crystal  symmetry  case  observed  method  remark  result
Ga2Al2P3Cl3  -  (100) film, about 10 Å thick (on the ordered crystal's own axes), with As for the outermost P  -  HSE06@PBE  -  E_vac − E_VBM 5.75 eV
orthorhombic ordered Nb0.5Ta0.5Al3  Cmmm  Cu_{Al} center (site 2 of 3), substitution level 1/24  -  GGA-PBEsol  -  substitutional energy 0.50 eV
monoclinic InGa2Al2Sb5  Cm  -  -  SevenNet-l3i5 (machine-learned potential)  -  cell volume per atom 31.2 Å³ per atom
trigonal NiTeSe(11-20) surface  P3m1  slab thickness = 9.3 Å  -  r²SCAN  -  mean density of states in a window of roughly ±0.2 eV centred on EF 0.467 states/eV per atom
CuPt-ordered In0.5Ga0.5Sb  R3m  -  -  GGA-PBEsol  -  lattice parameter along the a axis 4.457 Å; unit-cell parameter c 21.89 Å; volumetric mass density 5.661 g/cm^3; nearest-neighbor distance averaged over all atoms 2.690 Å; closest atom–atom distance 2.645 Å
MgZn3O4  Cm  (010) surface, 6.5 Å film  -  RPBE  -  E_vac − E_VBM 5.46 eV
orthorhombic MgSiSb2(010) surface  Pna21  slab thickness = 4.5 Å  -  HSE06@PBE  -  E_vac − E_VBM 5.39 eV
rhombohedral ordered AlP0.5Sb0.5  R3m  Vac_{Al}⁰ center (next to 3 P and 1 Sb), vs. pure elements, 28 atoms/cell  -  PET-OMat-S (machine-learned potential)  -  formation energy 2.96 eV
monoclinic ordered AlSe0.75S0.25  Cm  Al_{S}⁰ center, 32-atom supercell  -  r2SCAN+D3(BJ)  -  net μ_spin per cell 0.998 Bohr magnetons; highest spin magnetic moment among all atomic sites 0.076 Bohr magnetons
tetragonal EuFe2As2 (europium iron arsenide)  I4/mmm  -  a = 3.924, c = 12.105 Å (single crystal, 295 K, single-crystal X-ray diffraction)  GGA-PBEsol  -  lattice parameter along the a axis 3.931 Å; unit-cell parameter c 10.36 Å; volumetric mass density 8.576 g/cm^3; nearest-neighbor distance averaged over all atoms 2.451 Å; closest atom–atom distance 2.283 Å
trigonal AuCu3Sn4(10-10) surface  P-3m1  slab thickness = 11.0 Å  -  PBE+D3(BJ)  doubtful: it includes the strain energy of another functional's geometry  surface energy σ 1.09 J/m²
monoclinic Hf2VS4Se2  Cm  2D sheet, N = 2 layers  -  PBE+D3(BJ)  -  nearest-neighbor distance averaged over all atoms 2.485 Å; thickness between the outermost atoms 8.997 Å; average layer spacing d_avg 5.835 Å
rhombohedral ScZnAlO4  R3m  Vac_{Zn}⁰ center, vs. pure elements, 28 atoms/cell  -  GGA-PBEsol  -  formation energy 5.94 eV
ZrTiCl6  P-31m  -  -  PBE+D3(BJ)  -  highest spin magnetic moment among all atomic sites 0.510 Bohr magnetons
Co2NiSi6  P-3m1  -  -  GGA-PBE  -  lattice parameter along the a axis 3.805 Å; unit-cell parameter c 9.279 Å
PtSSe  -  2D sheet  -  GGA-PBE  doubtful  E_vac − E_VBM 6.32 eV